Crystal  Symmetry  System  Theory  Remark  Result  experiment
(010) FeSeS surface  P2$_1$/c  11.0 Å thick layer  hybrid DFT (HSE06)  doubtful: the k-points may have missed a band edge, or a crossing of bands  computed energy band gap 1.7 eV  -
rock-salt zinc oxide  Fm$\bar{3}$m  -  SevenNet-l3i5 (machine-learned potential)  -  bulk elastic modulus 172 GPa  bulk modulus 202.5 GPa (powder, 300 K, high-pressure X-ray diffraction)
Al$_3$Sc$_2$La  P4/mmm  -  DFT (LDA)  doubtful: it includes the strain energy of another functional's geometry  formation energy -0.4 eV/atom  -
La$_6$GeSe$_5$  C2/m  P atom occupying a Se lattice site (site 3 of 3), 1 of 15 replaced  DFT (r2SCAN)  -  density of states N(E) averaged over approximately E$_F$ ± 0.4 eV 0.462 states/eV per atom  -
(10$\bar{1}$0) Mo$_2$Ta$_2$CN surface  P$\bar{3}$m1  13.4 Å thick layer  MVS  -  vacuum work function 3.8 eV  -
Pd$_3$NiTi$_2$Si$_2$Ge$_2$  C2  -  MS-PBEl  doubtful: it includes the strain energy of another functional's geometry  formation energy -0.5 eV/atom  -
(100) ferric arsenate surface  Pmn2$_1$  11.6 Å thick layer  DFT (r2SCAN)  not the ground state  E$_{surf}$ 0.7 J/m2  -
Zn$_4$PtHf$_5$  P4/mmm  In atom occupying a Zn lattice site (next to 8 Hf, 1 Pt and 5 Zn), 1 of 16 replaced  DFT-PBEsol  -  density of states N(E) averaged over approximately E$_F$ ± 0.4 eV 0.596 states/eV per atom  -
(11$\bar{2}$0) delafossite copper aluminum oxide surface  R$\bar{3}$m  7.1 Å thick layer  DFT-PBEsol  -  EA 3.1 eV  -
GaInS$_2$  Cm  ultrathin sheet, 3-layer-thick film  r2SCAN+D3(BJ)  -  cleaving energy 0.4 J/m2  -
Nb2MoWSe8  Pm  -  MS2  doubtful: it includes the strain energy of another functional's geometry  formation energy -0.7 eV/atom  -
chalcopyrite silver aluminum sulfide  -  vanadium atom occupying an Al lattice site, 1 of 8 replaced  DFT (LDA)  doubtful: it includes the strain energy of another functional's geometry  energy of substitution 1.7 eV  -
CoNi3  C2/m  -  DFT (r2SCAN)  -  density of states N(E) averaged over approximately E$_F$ ± 0.4 eV 1.061 states/eV per atom; spin polarisation near the Fermi level -73.14 %; highest spin moment of any atom 1.881 μ_B  CoNi3 (alloy, Fm-3m): ordered moment 1.9 μB (for Co, neutron diffuse scattering)
Ca2Al2O5  Ima2  Ag substituting for Al (4-fold site), 1 in 8  DFT (r2SCAN)  -  lattice parameter a 14.86 Å; b-axis lattice constant 5.335 Å; lattice parameter c 5.221 Å; mean dopant-site bond length (CN = 4) 2.081 Å; change in cell volume per atom 1.908 %  -
SnIn$_2$Ag$_7$  Cm  -  DFT (r2SCAN)  -  average volume per atom 19 Å3/atom  -
LaScCu2Ni2  P-3m1  -  DFT-PBEsol  -  formation energy -0.3 eV/atom  -
NbBaP$_2$O$_8$  P$\bar{3}$m1  Si atom occupying a P lattice site, Si doping level: 25%  DFT (LDA)  -  density of states N(E) averaged over approximately E$_F$ ± 0.4 eV 0.279 states/eV per atom  -
MgCdZn2TeSe3  Pm  -  DFT (r2SCAN)  -  formation energy -0.8 eV/atom  -
Al$_8$PAs$_5$Sb$_2$  Cm  neutral Al vacancy defect (site 3 of 8), pure-element reservoirs, 32-atom supercell  AM05  doubtful: it includes the strain energy of another functional's geometry  formation energy 3.8 eV  -
Zn$_3$MgO$_4$  Cmmm  Cd atom occupying a Zn lattice site (site 2 of 2), 1 of 12 replaced  hybrid DFT (HSE06)  doubtful: it includes the strain energy of another functional's geometry  energy of substitution 1.4 eV  -
(010) Pb$_4$MgS$_4$Se surface  C2/m  8.2 Å thick layer  DFT-PBEsol  -  EA 3.5 eV  -
MgAg2Cu  I-4m2  neutral Mg vacancy, 36-atom cell, from the pure elements  r2SCAN+SOC  doubtful: it includes the strain energy of another functional's geometry  formation energy 1.5 eV  -
Co$_2$CaSi$_2$  I4/mmm  -  HSEsol  -  density of states N(E) averaged over approximately E$_F$ ± 0.2 eV 0.238 states/eV per atom  -
Al$_3$Ga$_3$P$_5$As  P2  Sn atom occupying an Al lattice site (next to 1 As and 3 P), 1 of 6 replaced  DFT-PBEsol  -  energy of substitution 1.9 eV  -
NbNi  P4/mmm  (110) surface, 5.7 Å film  DFT (LDA)  -  vacuum work function 4.3 eV  -
Zn$_3$NiZr  P2$_1$/m  -  DFT (r2SCAN)  -  computed energy band gap 0.0 eV  -
CdPdGd  P$\bar{6}$2m  Y atom occupying a Gd lattice site, Y doping level: 11.1%  DFT-PBEsol  -  lattice parameter a 7.531 Å; lattice parameter c 3.891 Å; mean dopant-site bond length (CN = 11) 3.149 Å; change in cell volume per atom -0.110 %  -
(110) AgP$_3$O$_8$ surface  C2/m  12.3 Å thick layer  DFT (LDA)  -  ionization energy 6.5 eV  -
PdTi$_5$  Cmmm  Ta atom occupying a Ti lattice site (site 2 of 3), 1 of 20 replaced  hybrid DFT (HSE06)  -  density of states N(E) averaged over approximately E$_F$ ± 0.4 eV 0.824 states/eV per atom  -
(11$\bar{2}$0) Ge$_3$C surface  R$\bar{3}$m  3.6 Å thick layer  DFT (LDA)  -  EA 4.3 eV  -
Ga$_2$SiSe  I$\bar{4}$2d  As atom occupying a Se lattice site, 1 of 16 replaced  r2SCAN+rVV10  -  computed largest energy gap near the Fermi level 1.273 eV; computed energy gap between occupied and unoccupied states 0.000 eV  -
YNb2O6  C2/m  (010) surface, 5.7 Å film  r2SCAN+D3(BJ)  -  vacuum work function 3.1 eV  -